Simulation summary

In experiments on AlAsO4 (P3121), the volume is 13.66 Å³/atom (diffraction). Calculations on aluminum arsenate (space group Cmmm) with PET-OMAD-S (machine-learned potential) yield a volume per atom of 9.2 A^3/atom. With PET-MAD-S 1.6+D3(BJ) (machine-learned potential), we obtain for stannite-type HgCu₂SiTe₄ (+2% equibiaxial strain in (110)) a volume per atom of 28.3 A^3/atom.